Computed values

With GW (G0W0@PBE), we obtain for HfSiO<sub>4</sub> (#65) a calculated band gap of 3.7 eV. As measured, HfSiO4 (amorphous) has a band gap of 6.0 eV. Calculations on ZrSe (#194) with LDA yield a density of states within about 0.2 eV of the Fermi level of 0.360 states/eV per atom and a mean Fermi velocity of 4.319 10⁵ m/s. With PBE+D4, we obtain for In<sub>3</sub>N<sub>2</sub>As (#44) a volume of 19 Å³ per atom. Calculations on SnGe (#216) (P = 6 GPa) with PET-OMat-S (machine-learned potential) yield a volume of 27 Å³ per atom. Calculations on CoPt2Ni (Pmmm) with EAM (force field) (remark: without LO-TO splitting) yield a top optical phonon of 245 cm⁻¹. Calculations on Sc<sub>2</sub>MgO<sub>4</sub> (#160) with LDA yield a mean electron mass of 0.81 electron masses. Calculations on SnMgO2 (Pm) (at 16 GPa) with r²SCAN+D3(BJ) yield a lattice constant a of 4.579 Å, a lattice constant b of 3.187 Å, a lattice constant c of 10.48 Å, a density of 5.727 g/cm³, a mean distance to the nearest neighbour of 1.975 Å and a mean distance from the Mg site to its 4 nearest neighbours of 1.951 Å. With r²SCAN+D3(BJ), we obtain for Mg<sub>3</sub>Al<sub>2</sub>SnO<sub>8</sub> (#8) (remark: doubtful: it includes the strain energy of another functional's geometry) an energy of formation of -2.9 eV per atom. With PBE, we obtain for HfSi2 (I4/mmm) (remark: without LO-TO splitting) a top optical phonon of 277 cm⁻¹. Calculations on Ba2AlTaSe6 (P4/mmm) with PBE yield a volume of 27 Å³ per atom. With PET-OMat-S (machine-learned potential), we obtain for a 2D sheet of MoS<sub>2</sub> (biaxial in-plane strain ε = +1.2%) an energy relative to the unstrained cell of 4.044 meV/atom and a mean in-plane stress, positive in tension of 1.806 N/m. Calculations on MnFeGaAs (P21) with PBEsol yield a volume of 13 Å³ per atom. Calculations on CsAgO (#139) (initial symmetry I-4m2) with PW91 (remark: doubtful: it includes the strain energy of another functional's geometry) yield an energy of formation of -0.8 eV per atom. Calculations on Ti2SrBaO6 (#123) (cell parameters taken from BaSrHf2O6) with PBE yield a calculated smallest direct gap of 1.551 eV. Measurements on Ti2SrBaO6 (alloy, Pm-3m) find a smallest direct gap of 3.96 eV (film, optical transmittance). With vdW-DF2, we obtain for CdMnTe2 (Cm) (+1.5% shear strain between [100] and [010]) (remark: doubtful) a hole mass (harmonic mean over directions) of 0.317 m_e. With r2SCAN, we obtain for NaAgO (#139) a calculated band gap of 1.6 eV. With PBEsol, we obtain for face-centered cubic Ta a density of states within about 0.2 eV of the Fermi level of 1.204 states/eV per atom and a mean Fermi velocity of 5.711 10⁵ m/s. Calculations on GaAl<sub>6</sub>P<sub>7</sub> (#160) (+2% [1-100] uniaxial strain) with PBEsol yield a volume of 21 Å³ per atom. Calculations on BeCo2Si (Fm-3m) with PET-OMat-S (machine-learned potential) yield a volume of 10 Å³ per atom. With PBEsol, we obtain for Sn<sub>3</sub>Ge<sub>2</sub>Si (#44) a lattice constant a of 4.290 Å, a lattice constant b of 12.78 Å, a lattice constant c of 6.081 Å, a density of 5.273 g/cm³ and a mean distance to the nearest neighbour of 2.519 Å. Calculations on Sb2FeAlO6 (C2/m) with PBEsol yield a density of 6.372 g/cm³, a mean distance to the nearest neighbour of 1.923 Å, a lattice constant a of 5.596 Å, a lattice constant b of 5.256 Å, a lattice constant c of 7.483 Å and a β of the conventional cell of 90.12 °. Calculations on Ga<sub>3</sub>NAs<sub>2</sub> (#156) with PET-MAD-S 1.6 (machine-learned potential) yield a volume of 19 Å³ per atom. With PBE, we obtain for Ga2Te5 (I4/m) a lattice constant a of 8.205 Å, a lattice constant c of 6.971 Å, a density of 5.502 g/cm³ and a mean distance to the nearest neighbour of 2.734 Å. When it is measured, a = 7.913, c = 6.848 Å (tetragonal) and the density is 5.85 g/cm³ (tetragonal, single crystal, directly measured density). Calculations on NaScZr<sub>2</sub>O<sub>6</sub> (#225) with MACE-MPA-0 (machine-learned potential) (remark: without LO-TO splitting) yield a top optical phonon of 872 cm⁻¹. Calculations on WMoO6 (P4/mmm) with PBEsol (remark: doubtful: it includes the strain energy of another functional's geometry) yield an energy of formation of -2.0 eV per atom. With PET-MAD-S 1.6 (machine-learned potential), we obtain for K<sub>3</sub>W<sub>4</sub>O<sub>12</sub> (#229) (+2% [001] uniaxial strain) a volume of 13 Å³ per atom. With PBE, we obtain for RuCo<sub>2</sub>IrSi<sub>8</sub> (#160) an energy of formation of -0.4 eV per atom. With PBE+D3, we obtain for RbInH<sub>4</sub> (#119) a hole mass (harmonic mean over directions) of 0.876 m_e. With Stillinger-Weber (force field), we obtain for ZnTe (#216) a longitudinal speed of sound in a polycrystal of 3.712 km/s, a transverse speed of sound in a polycrystal of 1.882 km/s and an elastic Debye temperature of 205.9 K. Measurements on it find a longitudinal speed of sound of 3.8 km/s (298 K) and a Debye temperature of 220 K (from elastic constants, from measured elastic constants). With PBEsol, we obtain for Au2Pb (Fd-3m) (-0.8% biaxial strain in the (001) plane) a lowest optical phonon at the zone centre (negative if imaginary) of -29.20 cm⁻¹. Calculations on SnSiC<sub>2</sub> (#186) with PBE yield a bulk modulus of 158 GPa. Calculations on Sr<sub>2</sub>InTaO<sub>6</sub> (#225) with r2SCAN (remark: doubtful) yield a mean electron mass of 1.78 electron masses.